1. orthorhombic tin selenide (Pnma), atomically thin sheet, 4 layers: revTPSS electron affinity 3.67 eV; vs expt.: SnSe (orthorhombic (GeS-type, Pnma)): electron affinity 4.03 eV ((100) face, photoemission plus optical absorption)
2. trigonal Na<sub>3</sub>Cl<sub>2</sub>I (P-3m1), Te substituting for I, 1 in 4: PBEsol0 (remark: doubtful) net spin moment of the cell 1 μB
3. LaYTa2O8 (C2), Mo substituting for Ta (site 2 of 2), 1 in 8: B3LYP calculated gap between filled and empty levels 2.478 eV, net spin moment of the cell 1 μB, largest spin moment on one atom 0.461 μB
4. orthorhombic Sc<sub>4</sub>AlInN<sub>6</sub> (Cmmm): PBEsol (remark: doubtful) electron effective mass 0.25 electron masses
5. rhombohedral Hg<sub>2</sub>Zn<sub>3</sub>S<sub>4</sub>Se (R3m), (11-20) facet, 7.9 Å film: PBE ionization energy 5.96 eV
6. Cs2CoNiCl6 (P-3m1), neutral Cs interstitial, 30-atom cell: PBE largest shift of a host atom 1.132 Å
7. trigonal GaAlNP (P3m1), (11-20) facet, 8.6 Å film: RPBE calculated band gap 1.21 eV
8. cubic HgAg<sub>3</sub> (Pm-3m), (111) facet, 4.7 Å film: LDA surface energy 0.94 J/m²